Simulation summary

compound  space group  case  expt.  method  remark  result
In4TeSeS2  No. 156  +1.5% biaxial strain in the (0001) plane, other dimensions held  -  LDA  doubtful: the gap is so narrow that the bands may be crossed or inverted  calculated smallest direct gap 0.148 eV
Mg2SnBr6  -  two-dimensional (2D) nanosheet  -  HSE06  -  calculated band gap 3.79 eV
LiNbO3  No. 12  -1.5% biaxial strain in the (010) plane  unstrained LiNbO3 (R3c): smallest direct gap = 4.12 eV (optical absorption)  PBE  -  calculated smallest direct gap 3.725 eV
IrPtNi2Si4  No. 6  +1.2% biaxial strain in the (100) plane  -  MACE-MPA-0 (machine-learned potential)  -  volume 13.8 Å³/atom
FeSe  -  two-dimensional (2D) nanosheet, -1% biaxial strain in its plane  -  PET-OMAD-S (machine-learned potential)  -  energy relative to the unstrained cell 2.176 meV/atom; mean in-plane stress, positive in tension -1.106 N/m
ZrTiSiGe  No. 6  +1.5% biaxial strain in the (001) plane  -  PBEsol  -  volume 16.8 Å³/atom
Ti4Co7Ge6  Im-3m  -  -  SevenNet-0 (machine-learned potential)  -  formation energy -0.58 eV/atom
alpha-cristobalite SiO2  No. 92  at 6 GPa  SiO2 (P41212) at ambient pressure: highest zone-centre phonon = 1196 cm⁻¹ (powder, infrared spectroscopy)  PET-OMat-S (machine-learned potential)  without LO-TO splitting  highest zone-center phonon 1127 cm-1
cubic perovskite BaMoO3  No. 221  at 6 GPa  -  PBE  -  volume 13.0 Å³/atom
TiTaRu2  No. 123  +4.5% shear strain between [100] and [001]  -  PBEsol  -  density of states within about 0.2 eV of the Fermi level 0.771 states/eV per atom; mean Fermi velocity 3.238 10⁵ m/s; energy relative to the unstrained cell 8.860 meV/atom; shear stress 4.273 GPa
RbFeF4  No. 123  -  -  HSE06  -  magnetic moment 0.00 μB/atom
PdNiAg2  No. 47  +1.6% biaxial strain in the (010) plane  -  PBE  -  density of states within about 0.2 eV of the Fermi level 1.000 states/eV per atom; spin polarisation near the Fermi level -59.22 %; largest spin moment on one atom 0.446 μB; energy relative to the unstrained cell 2.226 meV/atom; mean in-plane stress, positive in tension 1.241 GPa
face-centered cubic Mg  -  -  Mg (P63/mmc): longitudinal speed of sound = 5.77 km/s (polycrystal, 295 K), transverse speed of sound = 3.08 km/s, Debye temperature = 406 K (calorimetric, low-temperature limit, low-temperature calorimetry); Mg (hcp, P63/mmc): Poisson's ratio = 0.28  PBEsol  -  elastic constant C44 25.07 GPa; Poisson's ratio (Hill average) 0.316; longitudinal speed of sound in a polycrystal 5.672 km/s; transverse speed of sound in a polycrystal 2.940 km/s; elastic Debye temperature 346.4 K
α-KHF2  -  -0.75% uniaxial strain along [100]  -  HSE06@PBE  -  calculated smallest direct gap 9.114 eV
SnPbSi6  No. 160  -  -  PBE  -  shear modulus (Hill average) 39.93 GPa; Young's modulus (Hill average) 99.40 GPa; elastic constant C11 126.0 GPa; elastic constant C12 39.89 GPa; elastic constant C13 32.67 GPa; elastic constant C33 122.1 GPa
AgInAsCl  No. 156  +2% biaxial strain in the (0001) plane  -  PET-MAD-S 1.6 (machine-learned potential)  -  volume 28.7 Å³/atom